revPBE run on B2 AuZn (space group Pm-3m) finished: electronic DOS in a window of about ±0.2 eV centered on the Fermi energy = 0.233 states/eV per atom
optB88-vdW run on ReVS4, nanosheet, uniaxial strain of +3% parallel to the shortest primitive vector finished: E_vac − E_VBM = 5.6 eV
GGA-PBEsol run on Ba2SbNbSe6 (space group P-3m1) finished: heat of formation = -1.1 eV atom⁻¹
GGA-PBEsol run on CSi3O8 (space group C2/m) finished: volume = 8 Å³/atom
PET-OMat-S (machine-learned potential) run on Bi2YGd (space group R-3m) finished: compression modulus = 51 GPa
MS2 run on delafossite LuAgO2 (space group R-3m) finished: electron band mass = 0.50 m_0
GGA-PBEsol run on NiCoSi2 (space group Pmm2) finished: electronic DOS in a window of about ±0.2 eV centered on the Fermi energy = 0.380 states/eV per atom, mean Fermi velocity ⟨v_F⟩ = 3.881 10⁵ m/s, near-E_F spin polarization = -21.55 %, largest on-site spin moment = 0.311 μ_B
r²SCAN+rVV10 run on Ge9Si (space group I-4m2) finished: calculated E_gap = 0.6 eV
GGA-PBE run on face-centered tetragonal indium finished: electronic DOS in a window of about ±0.4 eV centered on the Fermi energy = 0.484 states/eV per atom, maximum zone-centre phonon frequency ω_max of the modelled cell = 90.08 cm-1
HSE06@PBE run on aluminium sulfide (space group R-3c), +3% biaxial strain in (0001), no Poisson relaxation finished: calculated E_g^dir = 3.416 eV; vs measured: unstrained Al2S3 (α, P61): band gap 4.1 eV (300 K)
GFN1-xTB (tight binding) run on GeSi7C8 (space group P3m1), -2.25% uniaxial strain parallel to [0001] finished: electron band mass = 0.55 m_0
r²SCAN+rVV10 run on NbTaP2 (space group Pmm2) finished: electronic DOS in a window of about ±0.2 eV centered on the Fermi energy = 0.165 states/eV per atom
GGA-PBEsol run on TiHf3N4 (space group R-3m) finished: electronic DOS in a window of about ±0.2 eV centered on the Fermi energy = 0.309 states/eV per atom
MACE-MPA-0 (machine-learned potential) run on CdGa2O4 (space group I-4) finished: volume = 15 Å³/atom
GGA-PBEsol run on Sc2GaAlO6 (space group Cm) finished: heat of formation = -3.0 eV atom⁻¹
GGA-PBEsol run on InSc3N4 (space group Cmmm) finished: min. optical phonon freq. at Γ (imag. as negative) = 136.1 cm-1
GGA-PBEsol run on PdFeMn2 (space group P4/mmm), in the unit cell of Mn2FeNi finished: average nearest-neighbor distance = 2.404 angstrom, average of the 8 shortest interatomic distances from the Pd site = 2.526 angstrom
HSE06@PBE run on layered alpha-lithium aluminum oxide finished: calculated E_g^dir = 8.416 eV
r²SCAN+rVV10 run on ZnLiCsF4 (space group P4/mmm) finished: volume = 16 Å³/atom
LDA (VWN) run on Ni2PtFe (space group Cmmm) finished: net spin moment = 1.1 Bohr magnetons per atom
GGA-PBE run on Zn3Ge2 (space group P4/mbm), at 8 GPa finished: (V − V_0)/V_0 = -10.26 %
rigid-ion Morse (force field) run on Ba2TiSnO6 (space group Pmm2), +0.5% uniaxial strain along [001] (remark: doubtful) finished: volume = 13 Å³/atom
MACE-MPA-0 (machine-learned potential) run on Au3Be4Cd (space group R3) finished: min. optical phonon freq. at Γ (imag. as negative) = 67.77 cm-1
DFT-LDA run on Co3Y (space group R-3m) finished: electronic DOS in a window of about ±0.4 eV centered on the Fermi energy = 1.547 states/eV per atom, near-E_F spin polarization = -33.43 %, largest on-site spin moment = 1.069 μ_B; vs measured: ordered moment 0.65 μB (for Co, 50 K, neutron powder diffraction)